First-principles data

tetragonal Cu₂SrS₂ in No. 141 by DFT-HSE06 => computed electronic band gap 3.07 eV
rhombohedral YLu₂ in No. 166 by DFT-r2SCAN => computed electronic band gap 0.00 eV
rhombohedral MgCaO₂ in No. 166 by DFT-HSE06 => computed electronic band gap 6.05 eV
tetragonal GaZn₂AgS₄ in No. 121 by DFT-HSE06 => computed electronic band gap 2.65 eV
KMg2FeAlSi3O12 in P1 by DFT-HSE06 => computed electronic band gap 2.99 eV
hexagonal Tc₂N in No. 194 by DFT-PBEsol => computed electronic band gap 0.00 eV
orthorhombic InHgNa in No. 62 by DFT-r2SCAN => computed electronic band gap 0.00 eV
orthorhombic Ga₂BaB₂O₇ in No. 63 by DFT-HSE06 => computed electronic band gap 5.99 eV
LaBiO2I2 in P4mm by DFT-r2SCAN => computed electronic band gap 1.89 eV
Ga2SiS in P-4m2 by DFT-HSE06 => computed electronic band gap 1.04 eV
cubic CaSr₃O₄ in No. 221 by DFT-HSE06 => computed electronic band gap 4.86 eV
HfTaN in P3m1 by DFT-r2SCAN => computed electronic band gap 0.00 eV
monoclinic perovskite ScBiO₃ by an optimally tuned hybrid with spin-orbit coupling => computed electronic band gap 3.94 eV
hexagonal BaGeTeO₆ in No. 188 by DFT-HSE06 => computed electronic band gap 4.99 eV
orthorhombic CdBaF₄ in No. 36 by DFT-HSE06 => computed electronic band gap 5.98 eV
Nowotny–Juza ZnLiAs by an optimally tuned hybrid with spin-orbit coupling => computed electronic band gap 1.67 eV [observed: band gap 1.51 eV (300 K, optical absorption edge)]